HSE06 predicts that alpha-silver gallium oxide (at 2.5 GPa) has a V/N of 11.9 A^3/atom. Experimentally, AgGaO2 (Pna21) at ambient pressure has a volume of 13.59 Å³/atom (293 K, diffraction). HISS predicts that ZnAlSn6Ca4 (P1) has a V/N of 26.6 A^3/atom. PBEsol predicts that ordered Ta0.5Nb0.5N (P-6) has a V/N of 11.2 A^3/atom. PET-OMAD-S (machine-learned potential) predicts that CaCrO4 (I41/amd) (at 5 GPa) has a V/N of 12.7 A^3/atom. In the lab, CaCrO4 (I41/amd) at ambient pressure shows a volume of 13.89 Å³/atom (diffraction). PET-OMat-S (machine-learned potential) predicts that PtPdNi2Si2 (P3m1) has a V/N of 13.4 A^3/atom. HISS+SOC gives CdZn4Se2Te3 (R3m) (+1% uniaxial strain along [1-100]) a V/N of 27.4 A^3/atom. r²SCAN predicts that GaIrV (P-62m) has a V/N of 14.0 A^3/atom. mBEEF gives L12 titanium trialuminide a V/N of 15.4 A^3/atom.